{"compound": "MgZnAl4O8", "space_group": "F-43m, #216", "method": "r²SCAN", "remark": "doubtful: it includes the strain energy of another functional's geometry", "energy of mixing from ZnAl2O4 and MgAl2O4 in the Fd-3m structure [meV/atom]": -1.468}
{"compound": "ordered CuTe0.5Se0.5", "space_group": "P3m1, #156", "system": "Cl_Se (site 3 of 3), 16.7% Cl", "method": "LDA", "lattice constant a [Å]": 3.925, "lattice constant c [Å]": 18.52, "mean distance from the doped site to its 4 nearest neighbours [Å]": 2.589, "change in volume per atom [%]": 1.858}
{"compound": "(10-10) TiVC2 surface", "space_group": "R-3m, #166", "system": "5.2 Å film", "method": "LDA", "work function [eV]": 4.11}
{"compound": "(010) ordered Ga1.5Al0.5S3 surface", "space_group": "Cm, #8", "system": "3.7 Å film", "method": "GGA-PBE", "mean distance to the nearest neighbour [Å]": 2.255, "distance between the film's outermost nuclei [Å]": 3.465, "shortest distance between two atoms [Å]": 2.228}
{"compound": "3R-MoSe2", "system": "2D sheet, 3 layers", "method": "LDA", "mean electron mass [electron masses]": 0.65}
{"compound": "AgInCr2O8", "space_group": "I-4", "system": "neutral H interstitial, 24-atom cell", "method": "GGA-PBE", "remark": "doubtful: the moment doesn't fit the electron count, so bands are partly filled on this k-mesh", "theoretical widest gap near the Fermi level [eV]": 0.287, "theoretical gap between filled and empty levels [eV]": 0.000}
{"compound": "ilmenite-type LiNbO3", "system": "neutral Nb_Li, 40-atom cell", "method": "GGA-PBE", "net spin moment of the cell [μB]": 2.001, "largest spin moment on one atom [μB]": 0.743}
{"compound": "Li4Rh2HgSi", "space_group": "R3m", "method": "LDA", "lattice constant a [Å]": 4.163, "lattice constant c [Å]": 20.84}
{"compound": "AlCu", "space_group": "P-6m2", "system": "(11-20) surface, 13.8 Å film", "method": "r²SCAN", "remark": "doubtful: the k-mesh, or the interpolation on it, may be too coarse", "surface energy [J/m²]": 1.19}
{"compound": "(11-20) ilmenite-type MgGeO3 surface", "space_group": "R-3, #148", "system": "4.9 Å film", "method": "HSE06@PBE", "theoretical smallest direct gap [eV]": 4.622, "experiment": "bulk MgGeO3 (Pbca): optical gap = 5.68 eV (polycrystal, 295 K, diffuse reflectance)"}
{"compound": "ZrN", "space_group": "P63/mmc", "system": "neutral B interstitial, 36-atom cell", "method": "GGA-PBEsol", "largest shift of a host atom [Å]": 0.402}
{"compound": "TiMo3CN", "space_group": "Imm2, #44", "method": "MACE-MPA-0 (machine-learned potential)", "remark": "without LO-TO splitting", "top optical phonon [cm⁻¹]": 576}
{"compound": "(010) PdAuSn8 surface", "space_group": "C222, #21", "system": "17.6 Å film", "method": "WC", "theoretical band gap [eV]": 0.00}
{"compound": "ordered Sn0.375Si0.5Ge0.125", "space_group": "R3, #146", "method": "r²SCAN", "energy of formation [eV per atom]": 0.32}
{"compound": "HfPtS2Se2", "space_group": "Pm, #6", "system": "2D sheet, 2 layers", "method": "r2SCAN+D3(BJ)", "theoretical smallest direct gap [eV]": 0.853}
{"compound": "Cd4Se3S", "space_group": "Cm", "method": "GGA-PBE", "lattice constant a [Å]": 16.03, "lattice constant b [Å]": 4.339, "lattice constant c [Å]": 7.515, "density [g/cm³]": 5.168, "mean distance to the nearest neighbour [Å]": 2.630, "mean distance from S to its 4 nearest neighbours [Å]": 2.597}
{"compound": "CsSbWO6", "space_group": "Imma", "method": "GGA-PBEsol", "lattice constant a [Å]": 7.243, "lattice constant b [Å]": 7.316, "lattice constant c [Å]": 10.37, "density [g/cm³]": 6.461, "mean distance to the nearest neighbour [Å]": 2.050, "mean distance from Sb to its 6 nearest neighbours [Å]": 1.982}
{"compound": "Al3InP2Sb2", "space_group": "Fmm2, #42", "method": "PET-MAD-S 1.6 (machine-learned potential)", "shear modulus (Hill average) [GPa]": 31.44, "Young's modulus (Hill average) [GPa]": 80.43, "highest zone-centre vibration of the computed cell [cm⁻¹]": 382.9, "energy of mixing from In2PSb and Al2PSb in the P-4m2 structure [meV/atom]": 4.272, "Poisson's ratio (Hill average)": 0.279, "Vickers hardness (empirical estimate) [GPa]": 4.748}
{"compound": "Mg2PCl", "space_group": "P-6m2, #187", "method": "r²SCAN", "volume [Å³ per atom]": 22.5}
{"compound": "(001) rock salt PbSe surface", "space_group": "Fm-3m, #225", "system": "9.4 Å film", "method": "r²SCAN", "mean distance to the nearest neighbour [Å]": 2.986, "distance between the film's outermost nuclei [Å]": 6.033, "shortest distance between two atoms [Å]": 2.957}
{"compound": "Heusler TiAlRu2", "space_group": "Fm-3m, #225", "method": "PET-OMAD-S (machine-learned potential)", "volume [Å³ per atom]": 13.6}
{"compound": "pyrite PdSe2", "system": "As_Se, 12.5% As", "method": "PW91", "density of states within about 0.4 eV of the Fermi level [states/eV per atom]": 0.533}
{"compound": "CdHgSeTe", "space_group": "R3m, #160", "method": "PET-OMat-S (machine-learned potential)", "shear modulus (Hill average) [GPa]": 12.83, "Young's modulus (Hill average) [GPa]": 34.54, "Poisson's ratio (Hill average)": 0.346, "longitudinal speed of sound in a polycrystal [km/s]": 2.912, "transverse speed of sound in a polycrystal [km/s]": 1.413, "elastic Debye temperature [K]": 146.5}
{"compound": "Ta3Al5", "space_group": "P4/mmm, #123", "system": "Ga_Al (next to 8 Al and 4 Ta), 1 in 20", "method": "GGA-PBEsol", "density of states within about 0.4 eV of the Fermi level [states/eV per atom]": 0.440}